{"formula": "Heusler TiCu2In", "xc": "PBEsol", "remark": "without LO-TO splitting", "ω_max(Γ) [1/cm]": 218}
{"formula": "cubic CdF2", "xc": "r2SCAN", "calculated minimum direct energy gap [eV]": 4.239, "measured": "smallest direct gap = 8.4 eV"}
{"formula": "wurtzite CdTe", "sg": "No. 186", "xc": "HSE06@PBE", "calculated minimum direct energy gap [eV]": 1.485, "measured": "CdTe (P63mc): band gap = 1.47 eV (film, UV-Vis absorption)"}
{"formula": "Be2 Ge1", "sg": "No. 225", "xc": "PBEsol", "average volume per atom [Å³ per atom]": 12.6}
{"formula": "alpha-LiAlO2", "case": "at 4.5 GPa", "xc": "PBEsol", "average volume per atom [Å³ per atom]": 7.8, "measured": "LiAlO2 (P41212) at ambient pressure: volume = 10.43 Å³/atom (345 K, diffraction)"}
{"formula": "ordered Ga0.5Al0.5N", "sg": "No. 123", "case": "-1.5% uniaxial strain along [110]", "xc": "PBEsol", "average volume per atom [Å³ per atom]": 8.8}
{"formula": "B3N2As", "sg": "I-4m2", "case": "-2% uniaxial strain along [100]", "xc": "PBEsol", "remark": "without LO-TO splitting", "ω_max(Γ) [1/cm]": 1004}
{"formula": "Cu1 Pt3", "sg": "No. 187", "case": "on the lattice of Ru3Cu", "xc": "PBE", "average DOS within approximately ±0.2 eV of the Fermi level [states/eV per atom]": 1.210, "avg. Fermi velocity v_F [10⁵ m/s]": 3.809}
{"formula": "Cs2AgSbCl6 double perovskite", "case": "+2.4% biaxial strain in the (111) plane", "xc": "PBEsol", "electron effective mass m* [m0]": 0.35}
{"formula": "Heusler YPd2In", "xc": "PET-OMAD-S (machine-learned potential)", "remark": "without LO-TO splitting", "ω_max(Γ) [1/cm]": 173}
{"formula": "CsCl-type CaPd", "sg": "No. 221", "xc": "optB88-vdW", "average DOS within approximately ±0.2 eV of the Fermi level [states/eV per atom]": 0.394}
{"formula": "Nb1 V1", "sg": "No. 221", "xc": "LDA", "average volume per atom [Å³ per atom]": 14.9}